| formula | symmetry | case | method | remark | result | experimental value |
|---|---|---|---|---|---|---|
| Sr4PbTe5 | I4/mmm, #139 | - | HSE06 | - | lattice constant a 4.709 Å; lattice constant c 33.38 Å; density 5.365 g/cm³; mean distance to the nearest neighbour 3.313 Å; mean distance from Sr to its 6 nearest neighbours 3.336 Å | - |
| Ti4AgAl5 | P4/mmm, #123 | - | r2SCAN | - | volume 16.1 Å³ per atom | - |
| Zr4CoNi | Cmme, #67 | - | PBEsol | - | formation energy -0.32 eV per atom | - |
| Cs2AgNbS4 | Fddd | - | r2SCAN | - | volume 33.2 Å³ per atom | volume = 32.21 Å³/atom (diffraction) |
| IrIn2(100) slab | I4/mcm, #140 | 12.8 Å thin film | r2SCAN | - | surface energy 1.08 J/m² | - |
| copper germanium telluride (Cu2GeTe3) | Imm2, #44 | Cd(Cu), 10% Cd substitution | r2SCAN | - | density of states within about 0.4 eV of the Fermi level 0.198 states/eV per atom | - |
| Cu2HgGeSSe3(010) slab | Cm, #8 | 16.1 Å thin film | PBEsol | - | ionization energy 5.23 eV | - |
| LiFeAl2O6 | C2/m, #12 | Ru(Fe), on 1 of 5 sublattice sites | r2SCAN | not the ground state | net spin moment of the cell 15 μB; largest spin moment on one atom 2.570 μB | - |